Computed values

[r2SCAN] Fr4Na3LiTe4 [I-42m]: V/N = 40.6 Å³/atom
[HSE06] (1 1 0)-oriented TiPdZn2 surface [F-43m], 10.8-Å-thick slab: work function Φ = 4.31 eV
[TM] ZrRuSb [F-43m]: density of electronic states g(E) within roughly 0.2 eV on either side of the Fermi level = 1.381 states/eV per atom, Fermi velocity averaged over the Fermi surface = 2.736 10⁵ m/s
[OFR2] Pt7Cu [Fm-3m], Cu-site Sb, 1 out of 4 (remark: doubtful: it includes the strain energy of another functional's geometry): ΔE_sub = -0.29 eV
[r2SCAN] (0 1 0)-oriented BaNiGe surface [Pnma], 4.2-Å-thick slab: γ_surf = 1.09 J/m²
[PBEsol] (10-10)-oriented CrPdP surface [P-62m], 21.9-Å-thick slab: γ_surf = 1.54 J/m²
[r2SCAN] (11-20)-oriented CoCuAl3 surface [R3m], 6.8-Å-thick slab: density of electronic states g(E) within roughly 0.2 eV on either side of the Fermi level = 0.438 states/eV per atom, spin polarization ratio near the Fermi energy = 1.92 %, largest atomic spin magnetic moment = 1.895 μ_B
[CHGNet 0.3.0 (machine-learned potential)] (11-20)-oriented ordered Ba0.75Ca0.25 surface [P-6m2], 4.2-Å-thick slab (remark: doubtful: a label or description may not fit the structure that was computed): γ_surf = 0.30 J/m²
[r2SCAN] Ga4PAs3 [P3m1]: unit cell dimension a = 3.956 Å, lattice constant c = 26.10 Å
[r2SCAN] (1 0 0)-oriented Ni3GeSe4 surface [I-42m], 5.4-Å-thick slab: mean nearest-neighbour distance = 2.288 Å, height difference between the highest and lowest nuclei in the film = 5.628 Å, closest atom–atom distance = 2.237 Å
[optB88-vdW] NbRh [P4/mmm]: density of electronic states g(E) within roughly 0.4 eV on either side of the Fermi level = 0.853 states/eV per atom
[HSE06] (0 1 0)-oriented TaV4Ga3 surface [Immm], 10.3-Å-thick slab (remark: doubtful: it includes the strain energy of another functional's geometry): γ_surf = 2.69 J/m²
[r2SCAN] Ti2Nb4Co7 [R3m], Ti-site Ta (15-fold site), 1 out of 8: unit cell dimension a = 4.845 Å, lattice constant c = 26.14 Å, avg. dopant–NN distance (15 neighbors) = 2.908 Å, relative change in volume per atom = 0.205 %
[HSE06] (11-20)-oriented KMnSbI6 surface [P312], 3.8-Å-thick slab (remark: doubtful: the result may have an error that comes from the set-up or the analysis): largest atomic spin magnetic moment = 4.598 μ_B
[HSE06] Ca4PtBiO [I4mm]: density of electronic states g(E) within roughly 0.4 eV on either side of the Fermi level = 0.274 states/eV per atom
[vdW-DF2] HfNb2IrO8 [Cmmm]: computed bandgap energy = 0.00 eV
[HSE06] HfZrO2 [P321]: mixing energy relative to ZrO and HfO in the P-62m structure = 0.279 meV atom⁻¹
[HSE06] CaYPt4Sn2 [P-6m2], (11-20) surface, 11.3 Å film: computed bandgap energy = 0.00 eV
[r2SCAN] Ca3Ta3WN8 [R-3m], O substituting for N (6-fold site), 1 in 16: unit cell dimension a = 6.203 Å, lattice constant c = 16.81 Å, avg. dopant–NN distance (6 neighbors) = 2.305 Å, relative change in volume per atom = -0.212 %
[HSE06] Sr3GeO5 [P-43m]: computed largest gap near E_F = 3.859 eV, computed HOMO-LUMO gap = 3.859 eV
[AM05] Cs2Mn3Te4 [Ibam] (remark: not the ground state): largest atomic spin magnetic moment = 4.669 μ_B
[r2SCAN+D3(BJ)] ZnSnPSb [I2_12_12_1], P-site O, 1 out of 8: ΔE_sub = -0.52 eV
[CAM-B3LYP] ilmenite-type magnesium metagermanate, Ge-site Zn, 1 out of 8: computed largest gap near E_F = 4.656 eV, computed HOMO-LUMO gap = 4.004 eV, total spin magnetic moment of the cell = 2 μ_B, largest atomic spin magnetic moment = 0.281 μ_B; vs lab value: undoped MgGeO3 (Pbca): optical gap 5.68 eV (polycrystal, 295 K, diffuse reflectance)
[SOGGA] RbNiInCl6 [P312], (11-20) surface, 6.3 Å film: largest atomic spin magnetic moment = 1.457 μ_B